| Formula | Symmetry | System | Theory | E_vac − E_F [eV] | experiment |
|---|---|---|---|---|---|
| (001)-oriented orthorhombic Ti₃Sn surface | - | 4.7 Å thick film | r2SCAN+rVV10 | 4.3 | - |
| (010)-oriented α-zirconium monosilicide surface | Pnma, #62 | 5.7 Å thick film | DFT (PBEsol) | 3.8 | - |
| (010)-oriented Hf₂TaNbC₄ surface | C2/m, #12 | 6.4 Å thick film | DFT (PBE) | 3.7 | - |
| 2H-niobium disulphide | - | two-dimensional crystal, 4-layer stack | PBE+D3(BJ) | 6.1 | - |
| (001)-oriented ordered Zr₀.₅Ti₀.₅Si₂ surface | C2/m, #12 | 21.7 Å thick film | DFT (PBEsol) | 4.2 | - |
| D022-TiGa3 | I4/mmm | (100) surface, 5.6 Å film | DFT (PBE) | 4.1 | - |
| (110)-oriented B2 nickel monoaluminide surface | Pm3̄m, #221 | 6.1 Å thick film | DFT (PBE) | 4.7 | work function = 4.81 eV (CsCl structure (B2), (110) face, photoemission low-energy cutoff) |
| (0001)-oriented trigonal tellurium surface | - | 9.9 Å thick film | DFT (PBEsol) | 4.4 | Te (P3121): work function = 4.7 eV (contact potential) |
| (112̄0)-oriented L11 PtCu surface | - | 6.8 Å thick film | DFT (PBEsol) | 4.8 | - |
| Al | Fm-3m | (111) surface, 21.0 Å film | DFT (PBE) | 4.0 | work function = 4.25 eV (fcc, (111) face) |
| (110)-oriented WGeSi surface | I4mm, #107 | 6.9 Å thick film | DFT (PBEsol) | 4.4 | - |
| (0001)-oriented Pt₂Sn₃ surface | P6₃/mmc, #194 | 13.0 Å thick film | DFT (PBEsol) | 3.9 | - |
| (001)-oriented NiCu surface | C2/m, #12 | 4.2 Å thick film | DFT-LDA | 5.0 | - |
| (112̄0)-oriented LaNi₂Si surface | R3̄m, #166 | 4.0 Å thick film | DFT (PBEsol) | 3.8 | - |
| Bi2Sb2S3Te3 | - | Pb substituting for Sb (site 1 of 2) in a sheet, 1 in 4 | DFT (PBE) | 5.5 | - |
| (100)-oriented NiFe surface | C2, #5 | 4.0 Å thick film | r2SCAN meta-GGA | 5.0 | - |